First-principles data

AlLiO₂ (#122)
functional: r2SCAN
mass density: 2.72 g/cm3
energy relative to competing phases: 30 meV atom⁻¹
atomization energy per atom: 5.65 eV/atom
lab value: AlLiO2 (γ, P41212): density = 2.615 g/cm³

MgCu₂O₄ (#12)
functional: r2SCAN+rVV10
ΔE_f: -1.28 eV/atom

V₄SiB₄ (#71)
functional: r2SCAN
magnetization M: 0.18 Bohr magnetons per atom

MnBiS₂Br (#12)
functional: r2SCAN
maximum magnetic moment on an individual atom: 4.39 μ_B
magnetic polarization J: 0.00 T
magnetic energy difference ΔE = E_other − E_FM (lowest-energy other order): -26 meV per magnetic atom

TiCrCs₂Cl₆ (#14)
functional: r2SCAN+U
volume: 28.9 Å3/atom

ReLiO₄ (#63)
functional: optB86b-vdW
magnetization M: 0.00 Bohr magnetons per atom

CoSr₂Si₂O₇ (#113)
functional: r2SCAN+U
volume: 13.9 Å3/atom

Ni₄Mn₂Ba₃As₆ (#107)
functional: r2SCAN
maximum magnetic moment on an individual atom: 4.00 μ_B
magnetic polarization J: 0.00 T
Fermi-level spin polarization magnitude: 0.0 %
magnetic energy difference ΔE = E_other − E_FM (lowest-energy other order): -365 meV per magnetic atom

TiO2 (Pnma)
functional: PBE
volume: 17.0 Å3/atom
lab value: TiO2 (P42/mnm): volume = 10.39 Å³/atom (diffraction)

V₃LiO₄ (#139)
functional: r2SCAN
maximum magnetic moment on an individual atom: 1.87 μ_B
magnetic polarization J: 0.00 T

CaCu5-type Cu₅Y (#191)
functional: PBE
ΔE_f: -0.20 eV/atom

KGeP (#215)
functional: r2SCAN
volume: 26.7 Å3/atom

YbMn2Sb2 (P-3m1)
functional: r2SCAN+rVV10
mass density: 6.97 g/cm3
energy relative to competing phases: -41 meV atom⁻¹
atomization energy per atom: 3.57 eV/atom
N(E_F): 0.15 per eV per atom

NaTcO₅As (#33)
functional: r2SCAN
ΔE_f: -1.64 eV/atom

Li₅CN₃ (#155)
functional: r2SCAN
ΔE_f: -0.47 eV/atom

Ta₇Zr₂S (#129), no spin
functional: PBE
ΔE_f: -0.27 eV/atom